Computed values

With PET-MAD-S 1.6 (machine-learned potential), we obtain for C5 Ta4 Zr1 [R3̄m] (+1.6% uniaxial strain parallel to [0001]) an atomic volume of 11.5 Å3/atom.
Calculations on Mn1 O8 P2 V1 [P2₁/m] with PBE+U yield an atomic volume of 12.5 Å3/atom.
Calculations on Al3 N4 Y1 [P4̄3m] with DFT-r2SCAN yield an atomic volume of 12.2 Å3/atom.
Calculations on SnWO5 [Cm] (at 2.5 GPa) with DFT-PBEsol yield an atomic volume of 12.5 Å3/atom.
Calculations on Hf1 O4 Si1 [P6̄m2] (-1% (101̄0) biaxial strain) with r2SCAN+D3(BJ)-ATM yield an atomic volume of 22.7 Å3/atom. When unstrained Hf1 O4 Si1 (I41/amd) is measured, the volume is 10.73 Å³/atom (diffraction).
With PET-MAD-S 1.6 (machine-learned potential), we obtain for In2 Ir1 Li1 [Fm3̄m] an atomic volume of 17.0 Å3/atom. Experiment gives In2 Ir1 Li1 (Fm-3m) a volume of 16.88 Å³/atom (diffraction).
With MACE-MPA-0+D3(BJ) (machine-learned potential), we obtain for C1 Ge1 [P6₃/mmc] (at a pressure of 2 GPa) an atomic volume of 14.7 Å3/atom.
Calculations on Gd1 Sn3 [P4/mmm] with PET-OMat-S (machine-learned potential) yield an atomic volume of 26.6 Å3/atom. When Gd1 Sn3 (Pm-3m) is measured, the volume is 25.46 Å³/atom (diffraction).